First-principles data

* Tl2Pb2S3 in C2/m, -1% biaxial strain in the (001) plane: r2SCAN+rVV10+SOC average volume per atom 27.2 Å^3/atom
* Ta2NbMoP4 in Pmm2: MACE-MPA-0 (machine-learned potential) B0 195 GPa
* Nb2Si3C5 in P3m1: HSE lowest Γ-point phonon frequency excluding acoustic modes (imaginary reported as negative) 43.39 cm-1
* ordered FrRb3Te0.5Se1.5 in Fmm2: PET-MAD-S 1.6 (machine-learned potential) average volume per atom 47.5 Å^3/atom
* HfNbO4 in I-4m2: HSE03 theoretical electronic band gap 0.00 eV
* ordered HgS0.375Se0.125Te0.5 in P3m1: Stillinger-Weber (force field) (remark: without LO-TO splitting) highest-frequency Γ mode without LO–TO splitting 327 cm-1
* CsLiPtF6 in P312: r²SCAN (remark: doubtful) electron effective mass 4.99 m_e
* wolframite-type scandium niobate in P2/c, biaxially strained by +3% in the (001) plane: r2SCAN+D3(BJ) theoretical lowest direct bandgap 4.024 eV [experimental value: unstrained ScNbO4 (monoclinic wolframite-type, P2/c): band gap = 4.8 eV (powder, UV-vis diffuse reflectance)]
* KRbAg2ZrTe4 in P2: GGA-PBEsol electron effective mass 0.54 m_e
* LuYInGa in P4mm: r²SCAN enthalpy of formation -0.59 eV atom⁻¹
* Ba2SrCaAg in P4/mmm: PET-OMat-S (machine-learned potential) enthalpy of formation -0.07 eV atom⁻¹
* ordered Cd0.4Zn0.6Te in I-4m2: BLYP theoretical electronic band gap 0.83 eV [experimental value: Cd0.4Zn0.6Te (alloy, zinc blende, F-43m): optical gap = 1.7 eV (film, direct; thermally evaporated, annealed at 400 C in Ar, UV-VIS-NIR spectroscopy)]